formula; space group; system; theory; result; lab value
CuSe₂Br; P2₁/c, #14; -; HSE06+D3; enthalpy of formation -0.23 eV per atom; -
BaCoSi₂O₆; Pmmm, #47; -; r²SCAN+U; total magnetic moment per atom 0.00 Bohr magnetons per atom; -
MnCd₂P₂; C2/m, #12; -; r²SCAN+rVV10; average volume per atom 19.8 Å³/atom; -
arsenic triselenide (As₂Se₃); R3̄m, #166; -; HSE06; theoretical smallest valence-to-conduction band separation at the same k-point 0.63 eV; As2Se3 (phase not stated): smallest direct gap = 2.2 eV (single crystal, optical absorption and photoconduction)
LaAgTa₄O₁₂; Amm2, #38; -; r2SCAN; theoretical Eg 2.22 eV; -
rubidium triiodide (RbI₃); Pnma, #62; temperature: 300; Boltzmann equation in r²SCAN+rVV10; "BTE-calculated mean phonon thermal conductivity κph at 300 K using the r²SCAN functional 0.27 W m-1 K-1; minimum over directions of the lattice thermal conductivity κl at 300 K from r2SCAN Boltzmann transport 0.23 W m-1 K-1; lattice thermal conductivity anisotropy ratio κ_max/κ_min at 300 K (BTE, r2SCAN) 1.34"; -
HoBiCd₂O₆; R3, #146; -; PBEsol, of the electrons alone, at long wavelengths; "refraction index 2.352; birefringence Δn 0.057"; -
potassium aluminum molybdate (KAlMo₂O₈); P3̄m1, #164; -; r2SCAN; r2SCAN electronic dielectric constant 2.95; -
ordered Sr₀.₅Ca₀.₅PdH₂; P4/mmm, #123; -; anisotropic Eliashberg theory in PBEsol; Tc (aniso. Eliashberg) 0.5 K; -
ordered K₀.₅Li₀.₅ZnAs; P3̄m1, #164; -; r2SCAN; "volumetric mass density 4.30 g/cm^3; formation energy with respect to competing phases 36 meV/atom; E_coh 2.43 eV per atom"; -
RbReO2Cl4; P1; -; r²SCAN+rVV10; enthalpy of formation -1.46 eV per atom; -
Li₅Zn₂Al₅H₄; R3̄m, #166; -; r²SCAN+rVV10; enthalpy of formation -0.23 eV per atom; -
K₃NbSe₄; I4̄3m, #217; element: K; a learned potential, harmonic, on a structure that the potential relaxed and DFT didn't; "wavenumber of the lowest-lying q = 0 optical phonon computed with an ML potential (negative for an unstable mode) 60 cm-1; maximum phonon frequency at Γ from a machine-learned interatomic potential (no NAC) 306 cm-1; phonon ω_min over cell-doubling q (ML potential, < 0 if imaginary) -45 cm-1; imaginary soft-mode frequency from an ML potential (most negative value, 0 if none) -45 cm-1; maximum phonon frequency (machine-learning potential) 326 cm-1"; -
Cu3S8; R-3; -; r2SCAN; "smallest eigenvalue of the plasma frequency tensor 4.10 eV; fraction of incident solar radiation absorbed by a flat surface 50 %; visible light transmission (VLT) at 200 nm film thickness 5 %; reflectance R at λ = 633 nm 36 %; plasmonic FOM (−Re ε/Im ε) at 633 nm 0.49; reflectance difference between polarizations at 633 nm 5 points"; -
Pd3In; P4/mmm; -; r2SCAN; ρ(300 K) for 8 nm × 8 nm wire from r2SCAN 30.2 μΩ-cm; -
beta-tellurium dioxide; -; -; r²SCAN+rVV10; static εr 17.0; TeO2 (P41212): static permittivity = 23.4 (single crystal, 298 K)
Li₂PtBi; F4̄3m, #216; -; r²SCAN+rVV10; "width of the spectral range with hyperbolic behavior 0.00 eV; C* value in CIELAB colour space 14; L* colour parameter 59; a* value 11; b* -9; smallest eigenvalue of the plasma frequency tensor 5.91 eV"; -
K3TlO2; Imm2; temperature: 300; Boltzmann equation in r²SCAN; BTE-calculated mean phonon thermal conductivity κph at 300 K using the r²SCAN functional 0.94 W m-1 K-1; -
Sc₂GeSi₂; Pmmn, #59; -; r2SCAN; enthalpy of formation -0.66 eV per atom; -
copper zinc germanium sulfide (Cu₂ZnGeS₄); Pc, #7; -; r²SCAN, of the electrons alone, at long wavelengths; "birefringence Δn 0.060; refraction index 2.790"; Cu2ZnGeS4 (I-4): refractive index = 2.65 (at 886 nm, variable-angle spectroscopic ellipsometry)
defect chalcopyrite cadmium thiogallate; -; -; r2SCAN; "volumetric mass density 3.95 g/cm^3; formation energy with respect to competing phases -30 meV/atom; E_coh 3.50 eV per atom"; density = 4.03 g/cm³ (defect chalcopyrite)
Tl2HgS2; P21/c; no spin; r²SCAN+rVV10; "volumetric mass density 8.09 g/cm^3; E_coh 2.64 eV per atom"; -
MgSbAsO6; P312; -; a calculation of effective masses (r²SCAN on HSE06's structure, without spin-orbit coupling); "mean hole effective mass mh* 4.67 m₀; electron effective mass for density of states calculations 0.36 m₀; electron effective mass in the lightest direction 0.33 m₀; maximum directional electron effective mass 0.44 m₀; energy separation to the next conduction band at the CBM 2.85 eV; hole DOS mass 12.64 m₀"; -
AlB2-type TaB2; P6/mmm; -; r2SCAN; average volume per atom 9.1 Å³/atom; volume = 8.98 Å³/atom (diffraction)